- KYS2 in R-3m, under biaxial strain of +1.5% in the (0001) plane: HSE06@PBE theoretical energy band gap 3.5 eV; vs experimental value: KYS2 (R-3m): band gap = 4.01 eV (doped, band edge in photoluminescence excitation)
- Mo2TaWN2 in P4mm: r2SCAN+SOC theoretical energy band gap 0.0 eV
- double perovskite Ba2MgWO6 in Fm-3m: r2SCAN meta-GGA theoretical energy band gap 3.3 eV
- alpha-Sn, +1.6% biaxial strain parallel to (110), zero out-of-plane strain: r2SCAN meta-GGA theoretical energy band gap 0.0 eV; vs experimental value: unstrained Sn (α, Fd-3m): band gap = 0.0 eV (300 K)
- hcp Re, under biaxial strain of +3% in the (10-10) plane: LDA+SOC theoretical energy band gap 0.0 eV; vs experimental value: unstrained Re (P63/mmc): band gap = 0 eV (a metal, no gap)
- cubic BaF2 in Fm-3m, -1.5% uniaxial strain along [110]: HSE06@PBE theoretical energy band gap 8.9 eV; vs experimental value: unstrained BaF2 (fluorite, Fm-3m): band gap = 10.59 eV (low temperature)
- Al4AsP3 in P-43m: PBE0 theoretical energy band gap 2.7 eV
- 3R-AgInO2, under biaxial strain of +4.5% in the (0001) plane: r2SCAN meta-GGA theoretical energy band gap 0.7 eV; vs experimental value: unstrained AgInO2 (R-3m): band gap = 2.0 eV
- rock-salt ZrN in Fm-3m, -1.5% biaxial strain in the (001) plane: GGA-PBE theoretical energy band gap 0.0 eV; vs experimental value: unstrained ZrN (NaCl type, Fm-3m): band gap = 0 eV (a metal, no gap)
- cubic ReO3, under 20 GPa pressure: r2SCAN meta-GGA theoretical energy band gap 0.0 eV; vs experimental value: ReO3 (Pm-3m) at ambient pressure: band gap = 0 eV (a metal, no gap)
- W2Mo in P-3m1: r2SCAN meta-GGA theoretical energy band gap 0.0 eV
- GaAl2NP2 in P3m1: PBE0 theoretical energy band gap 1.6 eV
- ZrSiC2 in P3m1: DFT-LDA theoretical energy band gap 0.9 eV
- ZrWN in P3m1, at the lattice parameters of TiWN: GGA-PBEsol theoretical energy band gap 0.0 eV
- stishovite (SiO2) in P42/mnm, at 2.5 GPa: GW (G₀W₀@PBE) theoretical energy band gap 8.1 eV; vs experimental value: SiO2 (P42/mnm) at ambient pressure: optical gap = 8.75 eV (single crystal, 290 K, optical absorption threshold)
- NaN3 in R-3m, at 6 GPa: HSE06@PBE theoretical energy band gap 5.0 eV
- cubic K3Sb: MS2 theoretical energy band gap 1.4 eV; vs experimental value: band gap = 1.4 eV (cubic, p-type photocathode)
- K4BeAs2 in R-3m, at the lattice parameters of K4BeP2: GGA-PBEsol theoretical energy band gap 1.1 eV
- AlBN2 in P-4m2: WC theoretical energy band gap 2.9 eV
- rock-salt BaS in Fm-3m: PBE0@PBE theoretical energy band gap 3.7 eV; vs experimental value: band gap = 3.78 eV (rock salt, indirect)
- α-GaN: GGA-PBE theoretical energy band gap 1.9 eV; vs experimental value: band gap = 3.4 eV (2H)
- rhombohedral BaTiO3, under 2.5 GPa pressure: GW (G₀W₀@LDA) theoretical energy band gap 3.7 eV; vs experimental value: BaTiO3 (perovskite, P4mm) at ambient pressure: band gap = 3.3 eV (approximate)
- CaAl2Si2 in P-3m1, at the lattice parameters of SrAl2Si2: vdW-DF-C09 theoretical energy band gap 0.0 eV; vs experimental value: unstrained CaAl2Si2 (CaAl2Si2 type, P-3m1): band gap = 0 eV (a metal, no gap)
- SrHgO2 in R-3m, at the lattice parameters of BaHgO2: HSE06@PBE theoretical energy band gap 3.7 eV
- AlBP2 in R3m, [0001] axis strained uniaxially by +1.6%: optB88-vdW theoretical energy band gap 0.7 eV
- Ti2InGe in P63/mmc: LDA (VWN) theoretical energy band gap 0.0 eV
- zinc-blende CdTe in F-43m, +1% biaxial strain in the (001) plane: GW (G₀W₀@PBE) theoretical energy band gap 1.3 eV; vs experimental value: unstrained CdTe (zincblende, F-43m): band gap = 1.56 eV (300 K)
- BaAuSb in P6_3/mmc: rSCAN theoretical energy band gap 0.0 eV
- wurtzite InSb in P63mc: PBEsol+D3(BJ) theoretical energy band gap 0.0 eV; vs experimental value: InSb (zincblende, F-43m): band gap = 0.17 eV (300 K)
- BN in P-6m2, atoms initially in the WC-type arrangement: HSE06 hybrid DFT theoretical energy band gap 0.0 eV; vs experimental value: BN (hexagonal, P63/mmc): band gap = 5.96 eV (indirect)
- CaF2-type NiSi2, under 2 GPa pressure: GGA-PBEsol theoretical energy band gap 0.0 eV
- MoP in P-6m2, under biaxial strain of +1.5% in the (10-10) plane: vdW-DF theoretical energy band gap 0.0 eV; vs experimental value: unstrained MoP (P-6m2): band gap = 0 eV (a metal, no gap)